First-principles data

BiSnMn (No. 69), -1.5% isotropic strain within the (010) plane by LDA → cell volume per atom 21 Å3/atom
Cr2Si (No. 164), -2.4% isotropic strain within the (11-20) plane by PBE (remark: doubtful) → lattice constant a 4.029 angstrom, length of lattice vector c 4.838 angstrom, mass per unit volume 6.316 g/cc, average distance from each atom to its closest neighbor 2.401 angstrom, distance from chromium to the closest atom in its first coordination shell 2.392 angstrom, maximum distance from Cr to its first-shell neighbors 2.943 angstrom
Sc2Ge3Te6 (No. 160), +2% isotropic strain within the (0001) plane by rVV10 → near-Fermi-level density of states (DOS, window half-width ≈ 0.4 eV) 0.277 states/eV per atom
RuOS (No. 31), -1.6% isotropic strain within the (001) plane by PBEsol → lattice constant a 3.266 angstrom, cell parameter along the b axis 5.111 angstrom, length of lattice vector c 4.216 angstrom, mass per unit volume 7.038 g/cc, average distance from each atom to its closest neighbor 1.854 angstrom, distance from ruthenium to the closest atom in its first coordination shell 2.106 angstrom
ordered Mg0.75Zn0.25O (No. 221), +1.6% isotropic strain within the (001) plane by PBEsol → mean high-frequency relative permittivity 3.874
spinel cadmium gallate (No. 227), uniaxial [110] strain of -2% by HSE06@PBE → theoretical Eg 3.0 eV [lab value: unstrained CdGa2O4 (Fd-3m): band gap 3.5 eV (powder, diffuse reflectance)]
ordered PtIn1.5Ga0.5 (No. 115) by r2SCAN+rVV10 (remark: doubtful: it includes the strain energy of another functional's geometry) → E_f -0.6 eV per atom
Fe2W (No. 194) by PBEsol (remark: doubtful) → theoretical Eg 0.0 eV
GePb3C4 (R3m) by PET-MAD-S 1.6 (machine-learned potential) (remark: without LO-TO splitting) → top zone-centre optical mode 835 cm-1
YSb (yttrium antimonide) (No. 225), in the ScSb lattice by AM05 → near-Fermi-level density of states (DOS, window half-width ≈ 0.2 eV) 0.156 states/eV per atom, ⟨vF⟩ 8.376 10⁵ m/s
WHfLi2O6 (No. 146), uniaxial [0001] strain of +1.2% by PBE → theoretical Eg 3.0 eV
Mn4CaEuP4 (No. 10), -0.8% isotropic strain within the (001) plane by MACE-MPA-0 (machine-learned potential) → E_strained − E_unstrained 1.055 meV per atom, average of the two in-plane principal stresses (tension taken as positive) -1.250 GPa
α-cristobalite silica (No. 92) by PBE → total energy with respect to the P1 structure -35.61 meV per atom
ordered InTe0.25Se0.25S0.5 (No. 6) by PBEsol → E_f -0.4 eV per atom
TiTaS4 (P-6m2) by rSCAN (remark: doubtful: it includes the strain energy of another functional's geometry) → E_f -1.3 eV per atom
ordered MoSe0.5Te1.5 (No. 156), uniaxial [11-20] strain of +2% by r2SCAN+rVV10 (remark: without LO-TO splitting) → top zone-centre optical mode 316 cm-1